S6As4O6 [R-3m, rhombohedral] | HSE06+D3 | atomic volume: 19.0 Å^3/atom
V2GaMnO8 [P-1, triclinic] | r2SCAN+U | atomic volume: 11.6 Å^3/atom
Pd16S7 [I-43m] | r2SCAN | atomic volume: 15.8 Å^3/atom; vs measured: volume 15.48 Å³/atom (diffraction)
BeZnS2 [Cm, monoclinic] | HSE06 | atomic volume: 17.0 Å^3/atom
TiSrLi2Se4 [I-42m, tetragonal] | r2SCAN | atomic volume: 24.8 Å^3/atom
Cs2ScP2O6ClF2 [P-3m1] | r2SCAN | atomic volume: 18.9 Å^3/atom
Sr6Bi3O [Cmc21] | r2SCAN+rVV10 | atomic volume: 39.1 Å^3/atom
FeTi4W2Si4N13 [P21/m] | r2SCAN | atomic volume: 10.1 Å^3/atom
BeMgSi [P6_3/mmc, hexagonal] | r2SCAN | atomic volume: 15.5 Å^3/atom
WSr3O6 [P2_1/c, monoclinic] | r2SCAN | atomic volume: 14.8 Å^3/atom
BaSbO3 [R-3, rhombohedral] | r2SCAN+rVV10 | atomic volume: 15.2 Å^3/atom
Ga6Mg5O14 [P-1, triclinic] | r2SCAN | atomic volume: 10.0 Å^3/atom
CrPtLiO4 [P4_122, tetragonal] | r2SCAN+U | atomic volume: 10.8 Å^3/atom
YSiHBrF3 [P2/m] | r2SCAN | atomic volume: 20.0 Å^3/atom
Rh2Li2H3 [Cmmm, orthorhombic] | r2SCAN | atomic volume: 8.2 Å^3/atom
Al2PdAgO4 [R-3m, rhombohedral] | r2SCAN | atomic volume: 10.7 Å^3/atom
InCsSb3As [P1, triclinic] | r2SCAN+rVV10 | atomic volume: 37.9 Å^3/atom
Nb2TaNa3O6 [P6_3/mmc, hexagonal] | r2SCAN | atomic volume: 10.9 Å^3/atom
Ba3Au4Ga4 [Immm] | r2SCAN | atomic volume: 25.8 Å^3/atom
CaAu2O4 [I41/a] | r2SCAN | atomic volume: 13.0 Å^3/atom; vs measured: volume 12.86 Å³/atom (diffraction)
AlZnON [I2_12_12_1, orthorhombic] | r2SCANh | atomic volume: 11.0 Å^3/atom
CoAu3 [P-6m2] | r2SCAN | atomic volume: 16.3 Å^3/atom
SnHgRa2 [Pmma, orthorhombic] | r2SCAN | atomic volume: 42.8 Å^3/atom
SnPbO3 [P6_3mc, hexagonal] | r2SCAN | atomic volume: 18.0 Å^3/atom; vs measured: SnPbO3 (Fd-3m): volume 15.39 Å³/atom (diffraction)